DFT results

formula & symmetry & system & method & remark & result & lab value \\
\hline
ordered Sn$_{0.5}$Ge$_{0.5}$ & F$\bar{4}$3m & - & DFT (LDA) & doubtful & near-Fermi-level density of states (DOS, window half-width ≈ 0.2 eV) 0.054 states/eV per atom & - \\
Cd$_3$NZn & Pm$\bar{3}$m & - & DFT (LDA) & - & near-Fermi-level density of states (DOS, window half-width ≈ 0.2 eV) 0.496 states/eV per atom & - \\
Ge$_2$Pt$_3$Zn$_3$ & Pm & -2.4% biaxial strain in the (001) plane, other dimensions held & DFT-PBEsol & - & near-Fermi-level density of states (DOS, window half-width ≈ 0.2 eV) 0.311 states/eV per atom; strain energy E$_s$ 17.50 meV atom⁻¹; average in-plane normal stress (+ tensile, − compressive) -7.941 GPa & - \\
RuFe4 & Fmmm & +5.4% shear strain between [001] and [100] & vdW-DF-cx & - & near-Fermi-level density of states (DOS, window half-width ≈ 0.2 eV) 0.954 states/eV per atom; spin polarisation in the vicinity of the Fermi level 15.33 %; max. atomic spin moment m$_s$ 2.401 μB & - \\
Pb2TiNbO6 & P4/mmm & - & DFT-PBE & - & near-Fermi-level density of states (DOS, window half-width ≈ 0.2 eV) 0.254 states/eV per atom & - \\
AuCdCuLa & F$\bar{4}$3m & at 8 GPa & r²SCAN+rVV10 & - & near-Fermi-level density of states (DOS, window half-width ≈ 0.2 eV) 0.807 states/eV per atom; mean carrier speed at the Fermi energy 4.902 10⁵ m/s & - \\
FeGeSc & P$\bar{6}$2m & - & DFT (LDA) & - & near-Fermi-level density of states (DOS, window half-width ≈ 0.2 eV) 1.089 states/eV per atom; spin polarisation in the vicinity of the Fermi level -53.92 %; max. atomic spin moment m$_s$ 1.876 μB & ordered moment = 0.53 μB (hexagonal Fe2P-type, single crystal, for Fe, 4 K, single-crystal neutron diffraction) \\
BiMn$_2$O$_6$Sr & I4mm & -1.2% uniaxial strain along [100] & DFT-PBEsol & - & near-Fermi-level density of states (DOS, window half-width ≈ 0.2 eV) 0.126 states/eV per atom; spin polarisation in the vicinity of the Fermi level 88.60 %; max. atomic spin moment m$_s$ 2.764 μB; strain energy E$_s$ 1.187 meV atom⁻¹; uniaxial stress (+ tensile, − compressive) -2.903 GPa & - \\
CsCl-type AlIr & - & - & DFT-PBEsol & doubtful & near-Fermi-level density of states (DOS, window half-width ≈ 0.2 eV) 0.269 states/eV per atom & - \\
PtSSe & P63mc & - & DFT (LDA) & - & near-Fermi-level density of states (DOS, window half-width ≈ 0.2 eV) 0.569 states/eV per atom & - \\
ZrTaSiGe & Pmn21 & on the lattice of TiTaSiGe & DFT-PBE & - & near-Fermi-level density of states (DOS, window half-width ≈ 0.2 eV) 0.487 states/eV per atom & - \\
BiSbSe4 & Cmmm & on the lattice of BiVSe4 & r²SCAN+rVV10 & - & near-Fermi-level density of states (DOS, window half-width ≈ 0.2 eV) 0.427 states/eV per atom & - \\
Cu$_3$Sn & Pm$\bar{3}$m & - & DFT-PBEsol & - & near-Fermi-level density of states (DOS, window half-width ≈ 0.2 eV) 0.276 states/eV per atom; mean carrier speed at the Fermi energy 11.00 10⁵ m/s & - \\
C$_5$HfTa$_4$ & R$\bar{3}$m & - & DFT-r2SCAN & - & near-Fermi-level density of states (DOS, window half-width ≈ 0.2 eV) 0.258 states/eV per atom & - \\
AsINiPt & P3m1 & at 8 GPa & WC & - & near-Fermi-level density of states (DOS, window half-width ≈ 0.2 eV) 0.467 states/eV per atom; mean carrier speed at the Fermi energy 4.352 10⁵ m/s & - \\
Ni$_3$Zn & Pm$\bar{3}$m & - & r²SCAN+rVV10 & - & near-Fermi-level density of states (DOS, window half-width ≈ 0.2 eV) 0.695 states/eV per atom; spin polarisation in the vicinity of the Fermi level -57.72 %; max. atomic spin moment m$_s$ 0.515 μB & - \\
CuGaOTe & P3m1 & at 3 GPa & SCAN & - & near-Fermi-level density of states (DOS, window half-width ≈ 0.2 eV) 0.442 states/eV per atom; mean carrier speed at the Fermi energy 4.846 10⁵ m/s & - \\
BaPd2PSb & P4mm & - & DFT-PBEsol & doubtful & near-Fermi-level density of states (DOS, window half-width ≈ 0.2 eV) 0.409 states/eV per atom & - \\
NbSi4C5 & I-4m2 & -0.5% uniaxial strain along [001] & BLYP & - & near-Fermi-level density of states (DOS, window half-width ≈ 0.2 eV) 0.333 states/eV per atom & - \\
WMo4 & I4/mmm & - & DFT-PBEsol & - & near-Fermi-level density of states (DOS, window half-width ≈ 0.2 eV) 0.944 states/eV per atom & - \\
Ni2AgAl & Fm-3m & - & MS2 & - & near-Fermi-level density of states (DOS, window half-width ≈ 0.2 eV) 0.591 states/eV per atom; mean carrier speed at the Fermi energy 5.000 10⁵ m/s & - \\
Sn & Fm$\bar{3}$m & - & WC & - & near-Fermi-level density of states (DOS, window half-width ≈ 0.2 eV) 0.533 states/eV per atom; mean carrier speed at the Fermi energy 14.77 10⁵ m/s; energy relative to the P63/mmc phase -13.17 meV atom⁻¹ & - \\
Ag$_3$Ni$_3$Sn$_2$ & Pm & - & DFT-PBE & - & near-Fermi-level density of states (DOS, window half-width ≈ 0.2 eV) 0.536 states/eV per atom & - \\
Re$_2$S$_5$SeTa & - & two-dimensional crystal, +2.4% uniaxial strain in its plane, at right angles to a shortest lattice vector, other dimensions held & DFT-r2SCAN & doubtful: the average over energy may be far from the value at the Fermi level itself, and can even change the other way & near-Fermi-level density of states (DOS, window half-width ≈ 0.2 eV) 0.332 states/eV per atom & - \\
CGeSn$_2$ & P3m1 & - & DFT-PBE & - & near-Fermi-level density of states (DOS, window half-width ≈ 0.2 eV) 0.157 states/eV per atom & - \\
CsCl-type RuSc & - & - & WC & - & near-Fermi-level density of states (DOS, window half-width ≈ 0.2 eV) 0.890 states/eV per atom; mean carrier speed at the Fermi energy 5.350 10⁵ m/s & - \\
Al$_2$B$_6$Cr & R$\bar{3}$m & - & DFT (LDA) & doubtful & near-Fermi-level density of states (DOS, window half-width ≈ 0.2 eV) 0.092 states/eV per atom & - \\
InSb & Immm & -1% biaxial strain in the (100) plane & DFT-PBEsol & - & near-Fermi-level density of states (DOS, window half-width ≈ 0.2 eV) 0.398 states/eV per atom; mean carrier speed at the Fermi energy 12.54 10⁵ m/s; strain energy E$_s$ 2.463 meV atom⁻¹; average in-plane normal stress (+ tensile, − compressive) -1.043 GPa & - \\
Ir$_3$Pt & Imm2 & - & DFT-PBEsol & - & near-Fermi-level density of states (DOS, window half-width ≈ 0.2 eV) 1.396 states/eV per atom; mean carrier speed at the Fermi energy 3.521 10⁵ m/s & - \\
MoS$_4$Ta & P$\bar{6}$m2 & +2.25% shear strain between [1-100] and [11-20] & DFT (LDA) & - & near-Fermi-level density of states (DOS, window half-width ≈ 0.2 eV) 0.392 states/eV per atom; strain energy E$_s$ 2.211 meV atom⁻¹; shear stress σ$_s$ 1.794 GPa & - \\
CSiSnTa & P3m1 & on the lattice of GeSiCSn & DFT-PBEsol & - & near-Fermi-level density of states (DOS, window half-width ≈ 0.2 eV) 0.619 states/eV per atom & - \\
In$_3$NiPd & P3m1 & -0.75% uniaxial strain along [0001] & DFT-PBEsol & - & near-Fermi-level density of states (DOS, window half-width ≈ 0.2 eV) 0.310 states/eV per atom; uniaxial stress (+ tensile, − compressive) -1.340 GPa & - \\